{"formula": "NaAsTeO₅", "sg": "P1̄", "xc": "r²SCAN with spin–orbit coupling", "electronic band gap at the r2SCAN+SOC level [eV]": 3.78}
{"formula": "C₁₄H₂₀N₂O₁₀", "sg": "P1̄", "xc": "r²SCAN with spin–orbit coupling", "electronic band gap at the r2SCAN+SOC level [eV]": 2.91}
{"formula": "Na₂Rb₂SeS", "sg": "P4mm", "xc": "r²SCAN with spin–orbit coupling", "electronic band gap at the r2SCAN+SOC level [eV]": 2.71}
{"formula": "SrY2S4", "sg": "I-42d", "measured": "SrY2S4 (orthorhombic, Pnma): band gap 3.1 eV", "xc": "r²SCAN with spin–orbit coupling", "electronic band gap at the r2SCAN+SOC level [eV]": 2.56}
{"formula": "NbAg₇S₆", "sg": "P1", "xc": "r²SCAN with spin–orbit coupling", "electronic band gap at the r2SCAN+SOC level [eV]": 1.12}
{"formula": "SiS2", "sg": "P21/c", "xc": "r²SCAN with spin–orbit coupling", "electronic band gap at the r2SCAN+SOC level [eV]": 3.40}
{"formula": "BaHfP₂O₈", "sg": "C2/m", "xc": "r²SCAN with spin–orbit coupling", "electronic band gap at the r2SCAN+SOC level [eV]": 5.60}
{"formula": "RhGeTe", "sg": "Pbca", "xc": "r²SCAN with spin–orbit coupling", "electronic band gap at the r2SCAN+SOC level [eV]": 0.35}
{"formula": "yavapaiite-type BaTiP₂O₈", "measured": "BaTiP2O8 (phase not stated): band gap 3.8 eV (298 K)", "xc": "r²SCAN with spin–orbit coupling", "electronic band gap at the r2SCAN+SOC level [eV]": 3.14}
{"formula": "InBa₃Se₄Cl", "sg": "I4/mcm", "xc": "r²SCAN with spin–orbit coupling", "electronic band gap at the r2SCAN+SOC level [eV]": 2.73}
{"formula": "PbTl₃Na₃Cl₈", "sg": "R3̄m", "xc": "r²SCAN with spin–orbit coupling", "electronic band gap at the r2SCAN+SOC level [eV]": 3.12}
{"formula": "BiFrO₃", "sg": "R3̄", "xc": "r²SCAN with spin–orbit coupling", "electronic band gap at the r2SCAN+SOC level [eV]": 1.50}
{"formula": "RbCdP", "sg": "P63/mmc", "xc": "r²SCAN with spin–orbit coupling", "electronic band gap at the r2SCAN+SOC level [eV]": 0.68}
{"formula": "Mo2TeSe3", "sg": "P-6m2", "measured": "Mo2TeSe3 (alloy, P63/mmc): optical gap 1.42 eV (1 layer, photoluminescence peak)", "xc": "r²SCAN with spin–orbit coupling", "electronic band gap at the r2SCAN+SOC level [eV]": 0.61}
{"formula": "Ti₂GeO₆", "sg": "P4₂/mnm", "xc": "r²SCAN with spin–orbit coupling", "electronic band gap at the r2SCAN+SOC level [eV]": 1.77}
{"formula": "HeSiO₂", "sg": "R3̄c", "xc": "r²SCAN with spin–orbit coupling", "electronic band gap at the r2SCAN+SOC level [eV]": 7.66}
{"formula": "OsRa₂O₆", "sg": "Fm3̄m", "xc": "r²SCAN with spin–orbit coupling", "electronic band gap at the r2SCAN+SOC level [eV]": 1.43}
{"formula": "SrCaI2Br2", "sg": "C2/m", "xc": "r²SCAN with spin–orbit coupling", "electronic band gap at the r2SCAN+SOC level [eV]": 4.08}
{"formula": "MgBaGeSe₄", "sg": "P2₁/m", "xc": "r²SCAN with spin–orbit coupling", "electronic band gap at the r2SCAN+SOC level [eV]": 1.54}
{"formula": "BiK₂Cs", "sg": "Fm3̄m", "xc": "r²SCAN with spin–orbit coupling", "electronic band gap at the r2SCAN+SOC level [eV]": 0.68}
{"formula": "Sn₂Cs₃Br₇", "sg": "I4/mmm", "xc": "r²SCAN with spin–orbit coupling", "electronic band gap at the r2SCAN+SOC level [eV]": 0.83}
{"formula": "RbCO₂N₄", "sg": "C2/c", "xc": "r²SCAN with spin–orbit coupling", "electronic band gap at the r2SCAN+SOC level [eV]": 1.61}
{"formula": "Tl2UO2F4", "sg": "C2/m", "xc": "r²SCAN with spin–orbit coupling", "electronic band gap at the r2SCAN+SOC level [eV]": 2.22}
{"formula": "CdZn3Al8S16", "sg": "R3m", "xc": "r²SCAN with spin–orbit coupling", "electronic band gap at the r2SCAN+SOC level [eV]": 2.89}
{"formula": "zirconium nitride fluoride", "sg": "R3̄m", "xc": "r²SCAN with spin–orbit coupling", "electronic band gap at the r2SCAN+SOC level [eV]": 2.44}
{"formula": "ZrHg₃O₂F₆", "sg": "P3̄m1", "xc": "r²SCAN with spin–orbit coupling", "electronic band gap at the r2SCAN+SOC level [eV]": 2.45}
{"formula": "V₃GaO₉", "sg": "C2/c", "xc": "r²SCAN with spin–orbit coupling", "electronic band gap at the r2SCAN+SOC level [eV]": 2.81}
{"formula": "ZrBa₂Se₂S₂", "sg": "I4/mmm", "xc": "r²SCAN with spin–orbit coupling", "electronic band gap at the r2SCAN+SOC level [eV]": 0.65}
{"formula": "potassium pentafluorotellurate", "sg": "Pbcm", "xc": "r²SCAN with spin–orbit coupling", "electronic band gap at the r2SCAN+SOC level [eV]": 5.86}
{"formula": "sodium trihydrogen selenite", "sg": "P2₁/c", "measured": "optical gap 4.95 eV (α, single crystal, 293 K, optical absorption edge)", "xc": "r²SCAN with spin–orbit coupling", "electronic band gap at the r2SCAN+SOC level [eV]": 4.71}
{"formula": "MgCdAsO₄F", "sg": "C2/c", "xc": "r²SCAN with spin–orbit coupling", "electronic band gap at the r2SCAN+SOC level [eV]": 3.32}
{"formula": "NaBBr₃", "sg": "P2₁/c", "xc": "r²SCAN with spin–orbit coupling", "electronic band gap at the r2SCAN+SOC level [eV]": 4.85}